1. tantalum phosphide in I4_1md, uniaxial strain ε = -2.4% along [100]: PET-OMAD-S (machine-learned potential) mean atomic volume 15.3 Å³/atom
2. ordered Ge0.25Si0.75O2 in C2/m, uniaxial strain ∥ [001]: +2%, transverse dimensions constant: LDA electron effective mass m* 0.46 m₀
3. strontium manganese cobalt oxide (Sr2MnCoO6) in P4/mmm: PBE net magnetization 0.54 μB per atom
4. BiMn2SbO6 in R3, +2.25% biaxial strain parallel to (0001): PET-OMat-S (machine-learned potential) mean atomic volume 13.5 Å³/atom
5. potassium iodide in Fm-3m: GW (G0W0@LDA) calculated min. direct gap 5.956 eV [experimental value: band gap = 6.3 eV (rocksalt, 80 K, direct, Γ15(3/2)-Γ1 interband threshold, optical absorption)]
6. strontium scandium titanium oxide (SrSc2TiO6) in R32, at the lattice parameters of BaSc2TiO6: PBE electron effective mass m* 1.11 m₀
7. indium copper oxide (InCu7O4) in P2/m: PW91 mean atomic volume 14.4 Å³/atom
8. cesium lithium iron fluoride (Cs2LiFeF6) in P-3m1: PBE+U a-axis lattice constant 6.375 Å, lattice constant c 5.201 Å
9. Hf-Zr-Ga compound Hf2Zr3Ga in P-6m2: PET-OMat-S (machine-learned potential) lowest zone-center optical phonon frequency (negative if imaginary) 40.62 cm-1
10. silver sodium oxide (AgNa7O4) in R-3m: PBE electron effective mass m* 0.44 m₀
11. Na6SiTe in P-6m2: PBE calculated bandgap energy 0.00 eV
12. wurtzite beryllium oxide in P6_3mc, +0.8% biaxial strain parallel to (10-10): MACE-MPA-0 (machine-learned potential) mean atomic volume 7.2 Å³/atom [experimental value: unstrained BeO (P63mc): volume = 6.90 Å³/atom (diffraction)]